Simulation summary

CaF2-type CoSi2 (under biaxial strain of -3% in the (001) plane) was studied in LDA (remark: without LO-TO splitting), where its top zone-centre optical mode equals 384 1/cm.
Within MACE-MPA-0 (machine-learned potential), Ca2AuGaO4 in P4/mmm (remark: without LO-TO splitting) is found to have a top zone-centre optical mode of 605 1/cm.
Y2BiO2 in I4/mmm (-0.75% biaxial strain in the (001) plane) was studied in PBEsol (remark: without LO-TO splitting), where its top zone-centre optical mode equals 545 1/cm.
Experiment gives unstrained In0.5Ga0.5P (alloy, F-43m) a highest zone-centre phonon of 372 cm⁻¹ (infrared transmission). CuPt-ordered In0.5Ga0.5P (under biaxial strain of -3.6% in the (10-10) plane) was studied in PBE (remark: without LO-TO splitting), where its top zone-centre optical mode equals 367 1/cm.
Within SevenNet-0 (machine-learned potential), RhCoAl2 in Fm-3m (remark: without LO-TO splitting) is found to have a top zone-centre optical mode of 283 1/cm.
cubic YNiBi in F-43m (cell parameters taken from YPtBi) was studied in PBEsol (remark: doubtful: the smearing may have much effect on the result; without LO-TO splitting), where its top zone-centre optical mode equals 145 1/cm.
monoclinic ordered Si0.5Sn0.5 in C2/c (under biaxial strain of +0.5% in the (001) plane) was studied in MACE-MPA-0 (machine-learned potential) (remark: without LO-TO splitting), where its top zone-centre optical mode equals 383 1/cm.
Within PBE, rhombohedral WO3 in R-3c (remark: without LO-TO splitting) is found to have a top zone-centre optical mode of 1035 1/cm.
rhombohedral ordered Cs0.5Na0.5H in R-3m was studied in PBEsol (remark: without LO-TO splitting), where its top zone-centre optical mode equals 793 1/cm.
Within PET-OMat-S+D3(BJ) (machine-learned potential), monoclinic HfZrS2Se2 in Pm (remark: without LO-TO splitting) is found to have a top zone-centre optical mode of 310 1/cm.
monoclinic In4Ga2P3As3 in Cm was studied in PET-OMat-S+D3(BJ) (machine-learned potential) (remark: without LO-TO splitting), where its top zone-centre optical mode equals 332 1/cm.
D019 Ti3Ga in P63/mmc (-0.75% biaxial strain in the (0001) plane) was studied in r2SCAN (remark: without LO-TO splitting), where its top zone-centre optical mode equals 306 1/cm.
Experiment gives unstrained IrO2 (rutile, P42/mnm) a highest zone-centre phonon of 752 cm⁻¹ (Raman scattering). tetragonal IrO2 in P42/mnm (under biaxial strain of -1.5% in the (001) plane) was studied in MACE-MPA-0 (machine-learned potential) (remark: without LO-TO splitting), where its top zone-centre optical mode equals 703 1/cm.
tetragonal MoAl2 in I4/mmm was studied in r2SCAN (remark: without LO-TO splitting), where its top zone-centre optical mode equals 317 1/cm.
tetragonal Sr2AsF in P4/mmm (under biaxial strain of -2% in the (001) plane) was studied in SevenNet-l3i5 (machine-learned potential) (remark: without LO-TO splitting), where its top zone-centre optical mode equals 246 1/cm.
Within PBEsol, ScCu2GaO4 in P-3m1 (remark: without LO-TO splitting) is found to have a top zone-centre optical mode of 744 1/cm.
GeSi5C5Sn in Pm was studied in PET-MAD-S 1.6 (machine-learned potential) (remark: without LO-TO splitting), where its top zone-centre optical mode equals 810 1/cm.
Within PET-OMat-S (machine-learned potential), trigonal In3Al3N5P in P3m1 (remark: without LO-TO splitting) is found to have a top zone-centre optical mode of 711 1/cm.
Within PBE, antifluorite Na2O (-1.2% uniaxial strain parallel to [111]) (remark: without LO-TO splitting) is found to have a top zone-centre optical mode of 283 1/cm.
Within SevenNet-l3i5 (machine-learned potential), trigonal ordered Mg0.5Hg0.5Se in P3m1 (-1.5% uniaxial strain parallel to [1-100]) (remark: without LO-TO splitting) is found to have a top zone-centre optical mode of 254 1/cm.
orthorhombic TaP2VO10 in Amm2 was studied in CHGNet 0.3.0 (machine-learned potential) (remark: without LO-TO splitting), where its top zone-centre optical mode equals 1212 1/cm.
CsCl-type CaHg was studied in r2SCAN (remark: without LO-TO splitting), where its top zone-centre optical mode equals 124 1/cm.
Within rev-vdW-DF2, HfN in Fm-3m (on the lattice of TiN) (remark: without LO-TO splitting) is found to have a top zone-centre optical mode of 703 1/cm.
Within Stillinger-Weber (force field), trigonal CdHgSSe in P3m1 (under biaxial strain of -1% in the (0001) plane) (remark: without LO-TO splitting) is found to have a top zone-centre optical mode of 361 1/cm.
Within MACE-MPA-0 (machine-learned potential), Li2NbBiS6 in R-3 (remark: doubtful: it relaxed to a cell whose proportions differ from the given one's by over 8%; without LO-TO splitting) is found to have a top zone-centre optical mode of 349 1/cm.
GaNbC2 in P63mc (+1.5% biaxial strain in the (11-20) plane) was studied in PBEsol (remark: without LO-TO splitting), where its top zone-centre optical mode equals 774 1/cm.
Ba4Ta2O9 in P63/m (-1.2% biaxial strain in the (0001) plane) was studied in PBEsol (remark: without LO-TO splitting), where its top zone-centre optical mode equals 798 1/cm.
Within MACE-MPA-0 (machine-learned potential), tetragonal Ca2HfZrO6 in P4/mmm (remark: without LO-TO splitting) is found to have a top zone-centre optical mode of 828 1/cm.
As measured, Al2O3 (corundum, R-3c) has a highest zone-centre phonon of 751 cm⁻¹ (ceramic, Raman backscattering). Within PBEsol, theta-Al2O3 (remark: without LO-TO splitting) is found to have a top zone-centre optical mode of 819 1/cm.
orthorhombic ZrTa2TiSi4 in Pmmm was studied in PET-OMat-S (machine-learned potential) (remark: without LO-TO splitting), where its top zone-centre optical mode equals 392 1/cm.
trigonal ordered MgS0.5Se0.5 in P3m1 was studied in PBEsol (remark: without LO-TO splitting), where its top zone-centre optical mode equals 331 1/cm.
Within PBEsol, Mg2CdZnO4 in P3m1 (+2% biaxial strain in the (11-20) plane, other dimensions held) (remark: without LO-TO splitting) is found to have a top zone-centre optical mode of 587 1/cm.